DFT results

We ran DFT-HSE06 on Pb(N3)Br [Pnma] and found that its calculated band gap is 3.51 eV. When Li1 Pd2 Ti1 [#225] (wavelength: 633, thickness: 10) is calculated with DFT-PBEsol, the least plasma energy over polarisations is 5.39 eV, the ratio of the second-greatest to the greatest of the three principal plasma energies is 1, the reflectance at 633 nm is 51 %, the plasmonic quality −ε1/ε2 at 633 nm is 0.00, the lightness L* is 79 and the redness a* is -6. We ran DFT-r2SCAN on LiBiSe2 [P3m1] and found that its volume is 26.6 Å³ per atom. We ran DFT-r2SCAN on As2 Ba2 O1 Zn2 [#12] and found that its density is 5.95 g/cm³, its energy above competing phases is -17 meV/atom and its cohesive energy is 3.63 eV/atom. When Li2 N1 P1 S2 [#36] is calculated with DFT-HSE06, the calculated least direct gap is 4.24 eV. We ran phonons alone in r²SCAN, at 300 K on Sn1 Zr2 [#194] and found that its mean free path of electrons at 300 K is 12.4 nm. When H5 K2 N1 [#8] is calculated with DFT-HSE06, the calculated band gap is 4.44 eV. When Ca1 Pd5 [#191] is calculated with DFT-r2SCAN, the highest vibration at Γ, without the longitudinal shift is 273 cm⁻¹, the lowest optical vibration is 54 cm⁻¹ and the frequency of Ca in step with its own copies is 132 cm⁻¹. When KTlWO4 [C2/c] is calculated with r²SCAN+rVV10, the formation energy is -2.08 eV per atom. We ran DFT-HSE06 on α-lanthanum metaborate and found that its calculated band gap is 7.40 eV. When Bi1 Cl6 Cs2 Rb1 [#148] is calculated with r²SCAN+rVV10, the calculated band gap is 4.46 eV. When Ca2 Sb1 Te4 Tl1 [#65] is calculated with PBEsol, harmonic, the lowest optical phonon at Γ (negative if imaginary) by PBEsol is 36 cm⁻¹, the highest phonon at Γ without the LO shift by PBEsol is 192 cm⁻¹, the lowest phonon among the waves that double the cell (negative if imaginary) by PBEsol is 25 cm⁻¹, the most imaginary phonon (negative, or 0 if there is none) by PBEsol is 0 cm⁻¹, the top of the phonon spectrum by PBEsol is 192 cm⁻¹ and the mean phonon frequency by PBEsol is 98 cm⁻¹. When trirutile-type magnesium tantalate is calculated with DFT-r2SCAN, the electronic permittivity is 4.69, the lowest optical vibration at Γ is 25 cm⁻¹ and the highest vibration at Γ, with the longitudinal shift is 891 cm⁻¹. When LiN3 [C2/m] is calculated with r²SCAN+rVV10, the net magnetic moment is 0.00 μB per atom. When Hf4Al11Si [Pmmm] is calculated with r²SCAN+rVV10, the volume is 16.6 Å³ per atom. We ran DFT-PBE on Cu2 Li1 Sn1 [#194] and found that its formation energy is -0.19 eV per atom. We ran DFT-r2SCAN on In3AsTe2Br2 [P3m1] and found that its net magnetic moment is 0.00 μB per atom. We ran DFT-HSE06 on Ag3 Nb4 O12 Rb1 [#6] and found that its calculated band gap is 3.22 eV. We ran DFT-r2SCAN on Ca2 Mg1 O6 Te1 [#148] and found that its static dielectric constant is 33.9. When lanthanum oxytelluride (La2O2Te) [#164] is calculated with r²SCAN+rVV10, the formation energy is -3.23 eV per atom. When Ba2 Ir1 N2 Pt1 [#47] is calculated with phonons alone in PBEsol, at 300 K, with spin-orbit coupling, the phonon-limited resistivity at 300 K, with spin-orbit coupling is 5.94 μΩ cm and the mean free path of electrons at 300 K, with spin-orbit coupling is 30.5 nm. We ran r²SCAN+rVV10 on Br3 Ge1 In1 [#161] and found that its density is 4.27 g/cm³, its energy above competing phases is 197 meV/atom and its cohesive energy is 2.84 eV/atom. We ran rev-vdW-DF2 on Cl1 I1 Sn1 [#11] and found that its net magnetic moment is 0.00 μB per atom. When TiAl3-type TaPt3 (element: Ta) is calculated with r²SCAN+rVV10, the field gradient Vzz at Ta is -3.76 10²¹ V/m², the asymmetry η of the gradient at Ta is 0.00, the quadrupole coupling of ¹⁸¹Ta is 288.37 MHz and the frequency of ¹⁸¹Ta's highest NQR line is 61.79 MHz. When tetragonal silver indium sulfide is calculated with DFT-r2SCAN, the volume is 24.6 Å³ per atom. Measurements on it find a volume of 24.16 Å³/atom (diffraction). When Na2 Pd1 Se1 Te1 [#36] is calculated with DFT-r2SCAN, the density is 4.80 g/cm³, the energy above competing phases is 28 meV/atom and the cohesive energy is 3.08 eV/atom. We ran r²SCAN+rVV10 on Bi1 Li3 S3 [#11] (remark: or more) and found that its electron mass in the heaviest direction is 50 mₑ. We ran evGW0 from r²SCAN on potassium iodate (KIO3) [#33] and found that its least direct gap by evGW0 is 5.73 eV. In the lab, KIO3 (P1) shows an optical gap of 4.02 eV (single crystal, 298 K, optical absorption edge). When K2RhInH6 [R-3m] is calculated with DFT-HSE06, the calculated band gap is 0.56 eV. When CrB-type yttrium monosilicide is calculated with DFT-r2SCAN, the phonon-limited resistivity at 300 K along the best direction in r2SCAN is 11.60 μΩ cm, the ratio of the highest to the lowest resistivity by direction in r2SCAN is 6.25, the phonon-limited resistivity at 77 K by Ziman's formula in r2SCAN is 2.67 μΩ cm, the rise of the phonon-limited resistivity with temperature at 300 K in r2SCAN is 0.39 % per K, the Drude lifetime of the electrons at 300 K in r2SCAN is 14.4 fs and the plasma energy in r2SCAN is 3.79 eV. We ran r²SCAN+rVV10 on PdSbPo [R3] and found that its calculated band gap is 0.00 eV. We ran DFT-PBEsol on C1 O1 Zr2 [#166] and found that its phonon-limited resistivity at 300 K along the best direction is 11.92 μΩ cm, its ratio of the highest to the lowest resistivity by direction is 2.67, its phonon-limited resistivity at 77 K by Ziman's formula is 1.23 μΩ cm, its rise of the phonon-limited resistivity with temperature at 300 K is 0.43 % per K, its Drude lifetime of the electrons at 300 K is 8.9 fs and its plasma energy in PBEsol is 6.04 eV.